With RPBE, we obtain for WMoO4 in Cmmm (+0.75% uniaxial strain along [010]) an electronic density of states at the Fermi level N(EF) of 0.299 states/eV per atom. With DFT-LDA, we obtain for NbSi5C6 in P3m1, No. 156 (remark: doubtful: it includes the strain energy of another functional's geometry) a ΔHf of -0.11 eV/atom. Calculations on SnGe2SiO8 in Imm2 with MACE-MPA-0 (machine-learned potential) yield a B0 of 211 GPa. With PBE+D3(BJ), we obtain for molybdenum rhenium sulfide (Mo3ReS8) in Pmm2, No. 25 ([001] axis strained uniaxially by +1%) a longest Mo bond length in the first coordination shell of 2.448 Å and a mean transverse normal strain of -0.168 %. Calculations on ZrGeO4 in P-4m2, No. 115 with PW91 yield a ΔHf of -2.37 eV/atom. Calculations on LaZnSbS in P4/nmm, No. 129 (-1.5% (100) biaxial strain) with DFT (PBE) yield a mean density of states in a window of roughly ±0.2 eV centred on EF of 0.131 states/eV per atom, a strain energy of 1.617 meV atom⁻¹ and a mean in-plane stress (negative in compression) of -0.636 GPa. Measurements on AlSb (F-43m) at ambient pressure find a highest zone-centre phonon of 319 cm⁻¹ (infrared reststrahlen reflectivity). Calculations on aluminum antimonide (AlSb) in R-3m, No. 166 (at 2 gigapascals) with DFT-LDA (remark: without LO-TO splitting) yield a maximum zone-center phonon frequency (no LO-TO splitting) of 193 1/cm. Calculations on lead lanthanum niobium oxide (Pb2LaNbO6) in Pmm2, No. 25 ([001] axis strained uniaxially by -2%) with DFT (PBE) yield a calculated band gap of 1.96 eV. With DFT (r2SCAN), we obtain for an isolated sheet of VSeTe (both in-plane lattice constants changed by +1%) a magnetic moment of 0.33 μB per atom. With PET-OMat-S (machine-learned potential), we obtain for WNb3 intermetallic in P4/mmm, No. 123 (+0.8% (100) biaxial strain) a volume per atom of 17.7 Å3/atom. Calculations on InGaAl4N6 in Cm (-3% biaxial strain in the (010) plane) with PET-MAD-S 1.6 (machine-learned potential) yield a strain energy of 24.25 meV atom⁻¹ and a mean in-plane stress (negative in compression) of -11.38 GPa. With PW91, we obtain for Li5Cl4Br in I4/mmm, No. 139 (at 16 gigapascals) a reciprocal of the direction-averaged inverse hole effective mass of 0.752 mₑ. When unstrained InP (zinc blende (B3), F-43m) is measured, the highest zone-centre phonon is 306.9 cm⁻¹ (confocal micro-Raman). Calculations on zincblende InP (-1% (001) biaxial strain) with PET-OMat-S+D3(BJ) (machine-learned potential) (remark: without LO-TO splitting) yield a maximum zone-center phonon frequency (no LO-TO splitting) of 302 1/cm. With DFT (PBEsol), we obtain for lead titanium tin oxide (Pb2TiSnO6) in P4mm, No. 99 (remark: doubtful) a conduction-band effective mass of 0.76 mₑ. Calculations on a sheet of CaHI (on the lattice of CaHBr) with PBE+SOC yield a CBM depth below vacuum of 2.65 eV. With DFT (PBE), we obtain for LuMgAlC2 in P-4m2 a density of 5.521 g/cm³, an average nearest-neighbor distance of 2.237 Å, a cell length a of 3.668 Å, a c lattice constant of 5.594 Å and an average nearest-neighbor distance at the 4-coordinate Mg site of 2.188 Å. With DFT (PBEsol), we obtain for cesium mercury selenide (Cs2HgSe) in Pm-3m, No. 221 (remark: doubtful: the gap is so narrow that the bands may be inverted) a conduction-band effective mass of 0.43 mₑ. Calculations on strontium gallium vanadium nitride (Sr2GaVN4) in P4mm, No. 99 with PET-OMat-S (machine-learned potential) yield a volume per atom of 14.3 Å3/atom. When NbFe6Ge6 (P6/mmm) is measured, the volume is 13.40 Å³/atom (diffraction). Calculations on NbFe6Ge6 in P6/mmm with PET-OMat-S (machine-learned potential) yield a volume per atom of 13.5 Å3/atom. Calculations on K2CuSbBr6 in Fm-3m with DFT (r2SCAN) yield a cell length a of 10.82 Å, a density of 3.900 g/cm³ and an average nearest-neighbor distance of 2.873 Å. Calculations on indium aluminum nitride (In2AlN3) in Imm2, No. 44 (uniaxial [001] strain of -3.6%, laterally clamped) with DFT (PBEsol) yield a lowest q = 0 optical phonon frequency ν_opt (minus sign if imaginary) of 111.0 1/cm. With DFT (PBEsol), we obtain for IrCo3Si4 in R3 a volume per atom of 11.3 Å3/atom. With DFT-LDA, we obtain for tantalum carbide (TaC) in P63/mmc, No. 194 a mean density of states in a window of roughly ±0.2 eV centred on EF of 0.405 states/eV per atom and an average Fermi velocity of 6.463 10⁵ m/s. Calculations on Ga3Al3N4As2 in Pmm2, No. 25 with DFT-LDA yield a calculated band gap of 0.00 eV.